| Formula | Symmetry | System | Theory | Remark | Result | measured |
|---|---|---|---|---|---|---|
| SrBi2O4 | R-3m | Pb substituting for Bi, 1 in 8 | LDA | doubtful: the moment doesn't fit the electron count, so bands are partly filled on this k-mesh | computed max. energy gap near E_F 1.787 eV; computed energy gap between occupied and unoccupied states 0.000 eV | - |
| Y3Sc3In2N8 | P2/m, monoclinic | S replacing N (SN) (next to 1 In, 2 Sc and 3 Y), substituted fraction x = 1/16 | LDA | - | computed max. energy gap near E_F 0.685 eV; computed energy gap between occupied and unoccupied states 0.000 eV | - |
| KAsS3 | P1 | Cl substituting for S (2-fold site), 1 in 18 | r2SCAN+D3(BJ) | - | computed max. energy gap near E_F 1.607 eV; computed energy gap between occupied and unoccupied states 0.485 eV | - |
| Cs2MnSe2 | Ibam, orthorhombic | - | r2SCAN | not the ground state | computed max. energy gap near E_F 2.122 eV; computed energy gap between occupied and unoccupied states 2.122 eV | - |
| wurtzite-derived Zn2PN3 | - | Ni replacing P (NiP), with 25% nickel | LDA | - | computed max. energy gap near E_F 2.019 eV; computed energy gap between occupied and unoccupied states 0.000 eV | undoped Zn2PN3 (Cmc21): band gap 4.2 eV (powder, N K-edge X-ray emission and absorption spectroscopy) |
| Ba2BiNbO6 | R3, rhombohedral | neutral Ba monovacancy (VBa) (site 1 of 2), periodic cell with 30 atoms | PBEsol | - | computed max. energy gap near E_F 2.394 eV; computed energy gap between occupied and unoccupied states 0.000 eV | Ba2BiNbO6 (double perovskite, R-3): band gap 2.8 eV (film, 300 K, UV-vis-NIR absorption) |
| Cd5S3Se2 | C2, monoclinic | - | r2SCAN+D3(BJ) | - | computed max. energy gap near E_F 1.307 eV; computed energy gap between occupied and unoccupied states 1.307 eV | - |
| K2H2MnOF5 | P2_1/m, monoclinic | N replacing O (NO), substituted fraction x = 1/4 | HSE06 | not the ground state | computed max. energy gap near E_F 2.611 eV; computed energy gap between occupied and unoccupied states 2.611 eV; total spin moment per cell 17 Bohr magnetons; largest atomic spin magnetic moment 3.470 Bohr magnetons | - |
| CsKO | C2/m, monoclinic | neutral K monovacancy (VK), periodic cell with 36 atoms | HSE06 | - | computed max. energy gap near E_F 1.416 eV; computed energy gap between occupied and unoccupied states 0.134 eV; total spin moment per cell 1 Bohr magnetons; largest atomic spin magnetic moment 0.436 Bohr magnetons | - |
| spinel zinc gallium oxide | Fd-3m, cubic | Hf replacing Zn (HfZn), substituted fraction x = 1/8 | HSE06 | - | computed max. energy gap near E_F 3.844 eV; computed energy gap between occupied and unoccupied states 0.000 eV | - |
| CsScS2 | R-3m, rhombohedral | Pb replacing Sc (PbSc), substituted fraction x = 1/7 | r2SCAN+rVV10 | - | computed max. energy gap near E_F 1.415 eV; computed energy gap between occupied and unoccupied states 0.141 eV | - |
| tetrapotassium cadmium hexachloride | R-3c, rhombohedral | - | Hartree-Fock | - | computed max. energy gap near E_F 12.65 eV; computed energy gap between occupied and unoccupied states 12.65 eV | - |
| LiFeSiO4 | Pc | neutral O vacancy (site 2 of 4), 28-atom cell | r2SCAN+rVV10 | - | computed max. energy gap near E_F 0.856 eV; computed energy gap between occupied and unoccupied states 0.699 eV | - |
| Zr3HfO8 | Pmm2, orthorhombic | neutral O monovacancy (VO) (site 2 of 6), periodic cell with 24 atoms | PBE0@PBE | - | computed max. energy gap near E_F 3.613 eV; computed energy gap between occupied and unoccupied states 2.571 eV | - |
| TaCl3Br | Immm, orthorhombic | - | HSE06+D3(BJ) | - | computed max. energy gap near E_F 2.132 eV; computed energy gap between occupied and unoccupied states 2.132 eV | - |
| chalcopyrite CdSnP2 | I-42d | Hg substituting for Cd, 1 in 8 | HSE06 | - | computed max. energy gap near E_F 1.055 eV; computed energy gap between occupied and unoccupied states 1.055 eV | undoped CdSnP2 (I-42d): band gap 1.14 eV |
| Na4AgI5 | R-3m | - | RS-DDH | - | computed max. energy gap near E_F 4.601 eV; computed energy gap between occupied and unoccupied states 4.601 eV | - |
| CsScMnBr6 | P312 | - | r2SCAN0 | - | computed max. energy gap near E_F 5.227 eV; computed energy gap between occupied and unoccupied states 5.227 eV; largest atomic spin magnetic moment 4.611 Bohr magnetons | - |
| GeSi4O10 | Cm, monoclinic | - | PBEsol | - | computed max. energy gap near E_F 5.082 eV; computed energy gap between occupied and unoccupied states 5.082 eV | - |
| Sc3InN4 | Cmmm, orthorhombic | Y replacing Sc (YSc) (site 3 of 3), substituted fraction x = 1/12 | HSE06 | - | computed max. energy gap near E_F 1.806 eV; computed energy gap between occupied and unoccupied states 1.806 eV | - |
| Ca4OCl6 | P6_3mc, hexagonal | F replacing O (FO), substituted fraction x = 1/4 | r2SCAN | - | computed max. energy gap near E_F 5.973 eV; computed energy gap between occupied and unoccupied states 0.000 eV | - |
| Cd4ZnSeTe4 | Cm, monoclinic | Al replacing Cd (AlCd) (site 3 of 4), with 8.33% aluminum | PBEsol | - | computed max. energy gap near E_F 0.629 eV; computed energy gap between occupied and unoccupied states 0.000 eV | - |
| Ra2FeTaO6 | Fm-3m, cubic | Cl replacing O (ClO), substituted fraction x = 1/24 | r2SCAN | not the ground state; doubtful: the run may have ended in a false, metastable or unconverged electronic or spin state | computed max. energy gap near E_F 1.145 eV; computed energy gap between occupied and unoccupied states 0.000 eV | - |
| Mg2CdZnO4 | Pm, monoclinic | neutral Cd monovacancy (VCd) (site 2 of 2), periodic cell with 32 atoms | HSE06 | - | computed max. energy gap near E_F 1.596 eV; computed energy gap between occupied and unoccupied states 0.375 eV; total spin moment per cell 2 Bohr magnetons; largest atomic spin magnetic moment 0.587 Bohr magnetons | - |